Simulation summary

Crystal, Symmetry, System, experiment, Theory, Remark, Result
CuMoTi₆, I4/mmm, "(1 0 0) face, 6.4 Å film", -, EAM (force field), -, surface energy σ 1.45 J m-2
α-MoNiO₄, -, -, "band gap 2.35 eV (monoclinic alpha-MoNiO4, powder, UV-Vis absorption)", vdW-DF-cx+U, -, computed largest energy gap near the Fermi level 3.122 eV; computed energy separation between the highest filled and lowest empty states 3.122 eV
HfCu₂S₂Se, C2/m, "(0 0 1) face, 13.3 Å film", -, r2SCAN+rVV10, -, ionization potential (IP) 4.63 eV
TiZrSi, I4/mmm, "(0 0 1) face, 14.7 Å film", -, r2SCAN meta-GGA, -, electron work function 3.24 eV
L21 GaCo₂Ta, -, -, -, DFT (PBEsol), -, total magnetic moment per atom 0.49 μB/atom
Mo₂Nb₆Hf, C2/m, "(0 0 1) face, 9.3 Å film", -, DFT (PBEsol), -, average DOS within approximately ±0.2 eV of the Fermi level 1.019 states/eV per atom
ZrCl, -, "neutral Cl on the Zr site (Cl_Zr) in a sheet, 36-atom cell", -, r2SCAN meta-GGA, doubtful, electron work function 4.50 eV
cubic CaZrF6, Fm-3m, -, -, SevenNet-l3i5 (machine-learned potential), -, ΔHf -3.87 eV per atom
Co2NiAl, I-4m2, "(100) surface, 5.4 Å film", -, PBEsol+DMFT, -, maximum long-time d-shell magnetic moment in the paramagnetic phase 1.361 Bohr magnetons; maximum equal-time d-shell moment 1.761 Bohr magnetons; mass enhancement m*/m 2.923
AuGeAs₂, I-42d, "neutral Au-site vacancy (V_Au), 32-atom cell, from the pure elements", -, DFT (PBEsol), -, defect formation energy 1.00 eV
Cu₆La₂P₃, P-62m, "(10-10) face, 18.5 Å film", -, HSE06 hybrid DFT, -, electron work function 2.77 eV
SrMg2P2O8, P-3, "(10-11) surface, 3.9 Å film", -, HSE12s, -, ionization potential (IP) 7.97 eV
SnPb₄S₄Se, Imm2, -, -, PET-OMat-S (machine-learned potential), without LO-TO splitting, highest phonon wavenumber at q = 0 (without LO–TO splitting) 216 1/cm
ZnTi, P4/mmm, "Ta on the Ti site (Ta_Ti), 1 in 16", -, HSE06 hybrid DFT, -, substitutional energy 0.29 eV
CoRh, I4₁/amd, "(1 1 0) face, 5.1 Å film", -, MACE-MPA-0 (machine-learned potential), -, surface energy σ 2.30 J m-2
Al₂Mo₅Ti, P-4m2, -, -, MACE-MPA-0 (machine-learned potential), -, elastic modulus C44 83.88 GPa; polycrystalline Poisson's ratio ν (Hill average) 0.303